Computed values

Calculations on InGa2Al3N6 (space group P3m1) (-2% uniaxial strain along [0001]) with DFT-PBEsol yield a volume of 11.4 Å³ per atom. Calculations on Na2YMnF7 (space group Imma) with PBE+U yield a maximum local spin moment of 4.660 μ_B. Calculations on bulk Janus 3R-MoSSe (-1% uniaxial strain along [11-20]) with PBE+D3(BJ) (remark: without LO-TO splitting) yield a top zone-centre optical mode of 439 cm^-1. As measured, MoSSe (Janus 2H-type monolayer, P3m1) has a highest zone-centre phonon of 441 cm⁻¹ (monolayer, 298 K, Raman). With DFT-PBEsol, we obtain for TiN (space group Fm-3m) (on the lattice of ZrN) a N(E) within ~0.2 eV of EF of 0.578 states/eV per atom, an average Fermi velocity of 5.535 10⁵ m/s, a shear modulus (VRH average) of 86.62 GPa, a VRH Young's modulus of 195.6 GPa, an elastic stiffness coefficient c11 of 152.4 GPa and an elastic stiffness coefficient c12 of 55.48 GPa. Measurements on unstrained TiN (NaCl type, Fm-3m) find a Young's modulus of 390 GPa. Measurements on unstrained TiN (cubic, Fm-3m) find a shear modulus of 192 GPa. With GFN1-xTB (tight binding), we obtain for TiO2 (space group P3_221) (+1.5% biaxial strain in the (0001) plane) (remark: doubtful) a directionally averaged hole effective mass (harmonic mean) of 2.432 m_0. Experimentally, unstrained TiO2 (anatase, I41/amd) has a hole mass of 0.8 m_e (298 K). Calculations on HfZr3O8 (space group Cmmm) with optB88-vdW yield a directionally averaged hole effective mass (harmonic mean) of 1.924 m_0. With DFT-PBEsol, we obtain for In3Ga3NAs5 (space group Pm) (-0.8% uniaxial strain along [001]) a largest N–ligand distance in the first coordination shell of 2.301 angstrom and a ⟨ε⊥⟩ of 0.180 %. With DFT-r2SCAN, we obtain for ZrVC2 (space group C2/m) an a of 10.42 angstrom, a lattice constant b of 3.152 angstrom, a lattice parameter c of 5.440 angstrom, a crystallographic density Dx of 6.269 g/cm3, a mean distance to the closest neighbouring atom of 2.180 angstrom and a β angle of the conventional unit cell of 99.69 °. Calculations on BaCo2SbAsO8 (space group R3) (on the lattice of BaCo2AsPO8) with DFT-PBE yield a calculated Eg of 0.00 eV. With DFT-PBEsol, we obtain for an ultrathin sheet of Sb2Te3 a valence band maximum below the vacuum level of 4.94 eV. Calculations on anatase HfO2 (at 9 GPa) with PET-OMAD-S (machine-learned potential) yield a volume of 13.2 Å³ per atom. When HfO2 (P21/c) at ambient pressure is measured, the volume is 11.53 Å³/atom (diffraction). With DFT-PBEsol, we obtain for HfGeO4 (space group P-4m2) (remark: doubtful) a directionally averaged hole effective mass (harmonic mean) of 1.532 m_0. Calculations on Cd2SSe (space group P-4m2) (-3.6% biaxial strain in the (001) plane, other dimensions held) with DFT-PBE yield an electron band mass of 0.09 m_0. With DFT (LDA), we obtain for D019 YAl3 (space group P6_3/mmc) a calculated Eg of 0.00 eV. With PET-OMat-S (machine-learned potential), we obtain for Nb3Mn3Al2 (space group R3m) a formation enthalpy of -0.13 eV atom⁻¹. With PET-OMat-S (machine-learned potential), we obtain for RuCu3 (space group R-3m) a lowest Γ-point phonon frequency excluding acoustic modes (imaginary reported as negative) of 80.19 cm^-1. With rev-vdW-DF2, we obtain for ScBN2 (space group Cm) an avg. 1NN shell distance (Sc site) of 2.105 angstrom. With PBE+rVV10L, we obtain for sulphotsumoite (Bi3Te2S) (remark: doubtful: it includes the strain energy of another functional's geometry) a formation enthalpy of -0.21 eV atom⁻¹. Calculations on MnRhCd2 (space group Fm-3m) (at 3 GPa) with DFT-r2SCAN yield a calculated Eg of 0.00 eV. Calculations on Nb3WO8 (space group Cmmm) with DFT-PBEsol yield a volume of 11.5 Å³ per atom. Calculations on Ru2Cu3Al5 (space group P4/mmm) with DFT-PBE yield a crystallographic density Dx of 6.499 g/cm3, a mean distance to the closest neighbouring atom of 2.568 angstrom, an a of 3.071 angstrom, a lattice parameter c of 14.29 angstrom and an average distance from the Ru site to its 14 nearest neighbors of 2.774 angstrom. With MACE-MPA-0 (machine-learned potential), we obtain for Rb2Ca2AsSb (space group P4mm) (+1.5% biaxial strain in the (001) plane) a lowest Γ-point phonon frequency excluding acoustic modes (imaginary reported as negative) of 46.81 cm^-1. Calculations on InTe (space group R3m) with PBE+D3(BJ) yield a crystallographic density Dx of 5.721 g/cm3, a mean distance to the closest neighbouring atom of 2.825 angstrom, an a of 4.324 angstrom, a lattice parameter c of 26.07 angstrom and an average distance from the Te site to its 3 nearest neighbors of 2.862 angstrom. In the lab, InTe (tetragonal, I4/mcm) shows a density of 6.29 g/cm³. With PET-OMat-S (machine-learned potential), we obtain for Ni2Ge (space group Pnma) (+4.5% shear strain between [010] and [001]) an E_strained − E_unstrained of 3.375 meV/atom and a shear stress σs of 2.000 GPa.